First-principles data

compound, symmetry, method, ΔH_f [eV atom⁻¹], expt.
LiZn2BO4, Pmn21, DFT (r2SCAN), -2.09, -
LiNb2Se4, P-3m1, r²SCAN+D4, -1.15, -
HBO2, R-3m, hybrid DFT (HSE06), -1.24, "HBO2 (III, orthorhombic, Pnma): formation enthalpy -797.5 kJ/mol, or -2.066 eV/atom (298 K)"
CaICl, P3m1, DFT (r2SCAN), -2.27, -
CsAuBr3 perovskite, I4/mmm, PBE0, -0.99, -
YbRh2P2, I4/mmm, DFT (r2SCAN), -1.15, -
Y2RuSn, Fm-3m, DFT (r2SCAN), -0.47, -
PbThI6, P312, rev-vdW-DF2, -0.99, -
Mg2Pt5Zn3, Pmmm, DFT-PBEsol, -0.67, -
Ruddlesden–Popper La2Ag2Ti3O10, -, DFT (r2SCAN), -2.93, -
Ti3C2As, P63/mmc, DFT (r2SCAN), -1.01, -
KZnBi, P63/mmc, r²SCAN+rVV10, -0.36, -
LiSrAuSnP, P3m1, DFT (r2SCAN), -0.57, -
sulvanite Cu3TaS4, -, hybrid DFT (HSE06), -0.76, -
nadorite (PbSbO2Cl), -, r²SCAN+rVV10, -1.51, -
CdIBr, P3m1, rev-vdW-DF2, -0.71, -
NaSrCu2P2, Pnnm, DFT (r2SCAN), -0.68, -
Mg2Hg, I41/amd, DFT (r2SCAN), -0.16, "Mg2Hg (phase not stated): formation enthalpy -79.9 kJ/mol (298 K, Knudsen effusion mass spectrometry)"
Li3AuN4, P4/mmm, DFT-PBE, -0.22, -
AcGaAlH, P3m1, DFT (r2SCAN), -0.64, -
CsICl, I4/mmm, r²SCAN+rVV10, -1.55, -
Ni2CuAl, Fm-3m, DFT (r2SCAN), -0.36, "Ni2CuAl (alloy, Pm-3m): formation enthalpy -155.6 kJ/mol (high-temperature direct reaction calorimetry)"
NaLiSO4, P63, DFT (r2SCAN), -1.97, -
Pd2Sn, Pnma, DFT (r2SCAN), -0.53, -
VFeIrBe, F-43m, DFT (r2SCAN), -0.40, -
LuIr2Be2, I4/mmm, DFT-PBEsol, -0.51, -
K6BaS4, P42/nmc, DFT (r2SCAN), -1.43, -
RaPb2P2, R-3m, DFT (r2SCAN), -0.56, -
LiClF2, C2, r²SCAN+rVV10, -1.78, -
CaMgPd2H6, Fm-3m, DFT-PBEsol, -0.41, -
Cs2S2, Immm, DFT (r2SCAN), -1.13, -
Zn3WN4, P63mc, DFT (r2SCAN), -0.42, -